DFT results

GGA-PBEsol predicts that the (001) face of NbPt2 (No. 71) (12.7 Å thick layer) has a mean nearest-neighbour distance of 2.771 Å, a separation of the film's two opposite outermost atomic planes of 11.12 Å and a shortest nearest-neighbor distance of 2.764 Å.

GGA-PBEsol gives a neutral vacancy on the Te sublattice in wurtzite MgTe (in the tellurium-rich limit, using a cell of 36 atoms) a defect formation energy of 3.42 eV.

GGA-PBEsol gives a neutral vacancy on the Pd sublattice (6-fold site) in KPd2O3 (No. 166) (supercell of 24 atoms) an average outward relaxation of the first-neighbor shell around the defect of 0.144 Å and a maximum change in position of a host atom of 0.458 Å.

r2SCAN+D3(BJ) predicts that a sheet of Ga3P3H2 (R3m) (2 layers) (remark: doubtful) has an ionisation energy of 2.69 eV.

mBJ predicts that a neutral vacancy on the As sublattice in ordered AlP0.75As0.25 (No. 8) (supercell of 32 atoms) has a total spin magnetic moment of the cell of 1 Bohr magnetons and a maximum atom-resolved spin moment of 0.045 Bohr magnetons.

PBE+D3(BJ) gives a Zn-for-Ga substitution in ordered In0.75Ga0.25Se0.75S0.25 (No. 156) (on 1 of 4 sublattice sites) a lattice constant a of 3.936 Å, a c-axis length of 15.96 Å, a ⟨dNN⟩ (dopant site, 4-fold coordination) of 2.515 Å and a lattice volume change on a per-atom basis of -1.052 %.

MACE-MPA-0 (machine-learned potential) predicts that GaScAlBN4 (No. 39) has a bulk modulus B0 of 184 GPa.

PBE+D3(BJ) predicts that CdHgZnTe3 (No. 44) (remark: doubtful: it includes the strain energy of another functional's geometry) has an E_form of -0.24 eV atom⁻¹.

GGA-PBE gives villiaumite (NaF) a lattice constant a of 4.695 Å, a theoretical density of 2.695 g/cm^3, a mean nearest-neighbour distance of 2.348 Å and a shortest nearest-neighbor distance of 2.348 Å. In the lab, it shows a = 4.62 Å (298 K, x-ray diffraction) and a density of 2.79 g/cm³ (villiaumite, cubic).

LDA gives ordered Sn0.125Ge0.875 (No. 215) a calculated bandgap energy of 0.00 eV. Experimentally, Sn0.125Ge0.875 (alloy, Fd-3m) has a band gap of 0.49 eV (film, 4 K, photoluminescence peak).

HSE predicts that the (11-20) face of wurtzite HgSe (4.3 Å thick layer) has an ionisation energy of 5.95 eV. As measured, HgSe (F-43m) has an ionisation energy of 5.8 eV (photoelectric threshold).

GGA-PBE predicts that Ca3Ag3As2P (No. 189) has a highest zone-center phonon frequency of the computed cell of 231.1 cm-1.

HSE gives the (001) face of Mg2ZnO3 (No. 71) (18.1 Å thick layer) an ionisation energy of 5.47 eV.

GGA-PBEsol gives NdAlO3 perovskite (No. 167) an atomic volume of 10.4 A^3/atom. Experimentally, it has a volume of 10.69 Å³/atom (diffraction).

GGA-PBE gives the (11-20) surface of Cr2AsSb (P-6m2) (7.6 Å film) a density of states N(E) averaged over approximately EF ± 0.2 eV of 0.633 states/eV per atom, a DOS spin polarization near EF of 55.48 % and a maximum atom-resolved spin moment of 3.171 Bohr magnetons.

rVV10 predicts that ordered Sn0.5Ge0.5F2 (No. 4) has an atomic volume of 16.5 A^3/atom.